DFT results

formula; space group; system; theory; mean atomic volume [Å3/atom]; expt.
RhV; Pm-3m; -; BLYP; 14.9; RhV (P4/mmm): volume = 13.58 Å³/atom (diffraction)
cubic perovskite MoBaO3; Pm-3m; -; MS0; 13.2; -
Ir3BaB2; P6/mmm; -; DFT (LDA); 13.8; -
IrW2Ta2; I4/mmm; -; PET-OMat-S (machine-learned potential); 16.7; -
LuHAt2; P63/mmc; at 4 GPa; HSE06+D3; 24.4; -
LaSn2; P-3m1; -; vdW-DF2; 34.9; -
AuCa2O2Br; R-3m; -; DFT-r2SCAN; 20.0; -
ZrOHI; R-3m; external pressure of 4 GPa; DFT (LDA); 14.3; -
PbZrCaO5; P-1; [100] axis strained uniaxially by -1.2%; r2SCAN+rVV10; 14.0; -
CuSrO6I; P312; [1-100] axis strained uniaxially by -0.75%; DFT-HSE06; 13.5; -
Ni4PtZr; F-43m; external pressure of 7.5 GPa; HSE03; 12.2; -
CrTi2; Cmcm; [010] axis strained uniaxially by +1.2%; PET-MAD-S 1.6 (machine-learned potential); 15.1; -